Computed values

Formula  Symmetry  System  Theory  Remark  Result  measured
ordered Mg$_{0.8}$Hg$_{0.2}$Se  R-3m  -  B3PW91  -  optical absorption threshold at 10 per micron 3.121 eV; 589 nm reflectivity 22.88 %; refractive index at 589 nm 2.833; extinction coefficient at 589 nm 0.024; refractive index at 193 nm 2.921; extinction coefficient at 193 nm 2.278  -
YCu$_{4}$Al$_{2}$  I4/mmm  under biaxial strain of -1.2% in the (001) plane  r2SCAN meta-GGA  -  strain perpendicular to the (001) plane 0.526 %  -
V$_{5}$Te$_{2}$  I4/mmm  -  r2SCAN+D3(BJ)  -  formation enthalpy -0.1 eV per atom  -
NaCuMnSe$_{2}$  Cm  under biaxial strain of +1.6% in the (001) plane  r2SCAN meta-GGA  -  longest Cu–neighbour distance in the first coordination sphere 2.949 Å; strain perpendicular to the (001) plane -1.159 %  -
As$_{2}$WTe$_{3}$  P-3m1  using the As$_{2}$SbTe$_{3}$ cell parameters  MS2  -  density of states within about 0.4 eV of the Fermi energy 0.657 states/eV per atom  -
NpBr$_{4}$  I4$_{1}$/amd  under biaxial strain of +2.25% in the (100) plane  HSE06 hybrid DFT  -  magnetic moment per atom 0.6 Bohr magnetons per atom  -
NbS2H  R3m  -  RPA@r2SCAN  -  formation enthalpy -1.0 eV per atom  -
Ti$_{2}$FeRuCo$_{2}$Al$_{2}$  P-4m2  -  WC  -  density of states within about 0.2 eV of the Fermi energy 0.121 states/eV per atom  -
Nb$_{5}$Ni  Cmmm  uniaxial strain ε = +1% along [001]  MACE-MPA-0 (machine-learned potential)  -  energy relative to the unstrained structure 0.782 meV atom⁻¹; σ$_{uniaxial}$ (tensile > 0) 1.463 GPa  -
Ba$_{3}$CaCo$_{2}$O$_{8}$  P-3m1  -  r2SCAN meta-GGA  not the ground state  a 5.908 Å; lattice constant c 7.524 Å; ρ 5.096 g/cm³; mean distance to the closest neighbouring atom 1.990 Å  -
C10H6Ga2F4N4  C2/m  +3% uniaxial strain along [001], other dimensions held  HSE06+D3(BJ)  -  calculated band-gap energy 5.0 eV  -
Be$_{2}$Zn$_{3}$Se$_{2}$Te$_{3}$  R3m  -  SCAN  -  electron effective mass 0.18 mₑ  -
ordered Ge$_{0.25}$Si$_{0.75}$  P-4m2  -  r2SCAN meta-GGA  -  formation enthalpy 0.0 eV per atom  -
Ca$_{3}$SbBrCl$_{2}$  P4/mmm  -  BLYP  -  C33 70.64 GPa; C44 15.58 GPa; Poisson's ratio from the Hill-averaged bulk and shear moduli 0.233; longitudinal wave speed c$_{L}$ in a polycrystal 4.452 km s⁻¹; v$_{t}$ (polycrystal) 2.626 km s⁻¹; Debye temperature (elastic) 270.5 K  -
In$_{4}$Ga$_{2}$P$_{5}$As  P3m1  uniaxial strain ε = +3% along [1-100]  HSE06 hybrid DFT  -  calculated band-gap energy 0.7 eV  -
WAlO$_{4}$  C2/m  under biaxial strain of +1% in the (100) plane  HSE06 hybrid DFT  -  calculated lowest direct bandgap 2.382 eV; energy relative to the unstrained structure 2.535 meV atom⁻¹; half-trace of the in-plane stress tensor (compression negative) 4.379 GPa  -
MnNiGe  P6$_{3}$/mmc  ↑↓↑↓ spin order  WC  -  maximum atom-resolved spin moment 2.891 μB; E − E(FM start) 78.42 meV per Mn atom  -
C$_{6}$H$_{5}$ClN$_{2}$  P-1  -  r2SCAN+D3(BJ)  -  a 6.358 Å; unit cell dimension b 7.324 Å; lattice constant c 8.116 Å; ρ 1.475 g/cm³; mean distance to the closest neighbouring atom 1.171 Å; minimum first-shell coordination distance d$_{min}$ of N 1.068 Å  a = 6.617, b = 7.655, c = 8.35 Å (single crystal, 123 K, single-crystal X-ray diffraction, on the paper's own axes)
Heusler TiCo$_{2}$Al  -  -  rVV10  -  volume 13 A^3/atom  -
TiS$_{2}$O$_{6}$  P-3m1  -  r2SCAN+D3(BJ)  doubtful  electron effective mass 1.72 mₑ  -
Sn2NiF6  P-3  spins alternating (0001) planes  B3LYP  -  calculated band-gap energy 4.8 eV  -
cubic SrSnO$_{3}$  Pm-3m  -  HSE06 hybrid DFT  doubtful: two programs disagree under PBEsol  calculated band-gap energy 3.2 eV  SrSnO3 (Pnma): band gap = 3.88 eV (powder, optical absorption edge)
PbSnZnSe$_{3}$  P2$_{1}$/m  -  HSE06 hybrid DFT  -  ρ 5.964 g/cm³; mean distance to the closest neighbouring atom 2.641 Å; a 9.081 Å; unit cell dimension b 4.124 Å; lattice constant c 9.376 Å; lattice angle β of the conventional cell 95.00 °  -
In$_{4}$B$_{3}$P$_{7}$  Imm2  under 12 GPa  r2SCAN meta-GGA  -  calculated band-gap energy 0.4 eV  -